Computed values

Calculations on scheelite-type WSrO4 with HSE yield a theoretical Eg of 6.07 eV.
Calculations on hexagonal Nb3Sc2Si3 [P63/mcm] with r²SCAN yield a theoretical Eg of 0.00 eV.
Calculations on stannite-type SnZnAg2S4 with r²SCAN+rVV10 yield a theoretical Eg of 0.65 eV.
With HSE, we obtain for tetragonal ZnCs3Br5 [I4/mcm] a theoretical Eg of 5.06 eV.
With r²SCAN, we obtain for orthorhombic Nb3HfC4 [Cmmm] a theoretical Eg of 0.00 eV.
With HSE, we obtain for rhombohedral SnGeSe2 [R3m] a theoretical Eg of 0.44 eV.
Calculations on AgHg2AlS4 [I-42m] with HSE yield a theoretical Eg of 1.58 eV.
Calculations on PdAsSe [Pbcn] with HSE06+D3 yield a theoretical Eg of 1.11 eV.
With an optimally tuned hybrid with spin-orbit coupling, we obtain for hexagonal La4SrSi3O13 [P63] a theoretical Eg of 7.37 eV.
With HSE, we obtain for post-perovskite SnCaO3 a theoretical Eg of 4.39 eV. In experiments on SnCaO3 (orthorhombic perovskite), the band gap is 4.4 eV.
Calculations on cubic CrMg6LiO8 [Fm-3m] with HSE yield a theoretical Eg of 5.41 eV.
With evGW0, we obtain for anatase-type ZrO2 a theoretical Eg of 6.43 eV. When ZrO2 (P21/c) is measured, the band gap is 5.5 eV.
Calculations on Li5GaGe2O8 [P21] with HSE yield a theoretical Eg of 5.04 eV.
With evGW0, we obtain for tetragonal MgAg2SiS4 [I-42m] a theoretical Eg of 3.18 eV.
With HSE, we obtain for CaGa2S4 [Cccm] a theoretical Eg of 3.79 eV. Measurements on CaGa2S4 (orthorhombic, Fddd) find a band gap of 4.2 eV.
Calculations on tetragonal In2AsP [P-4m2] with DD-r²SCANH with spin-orbit coupling yield a theoretical Eg of 0.90 eV.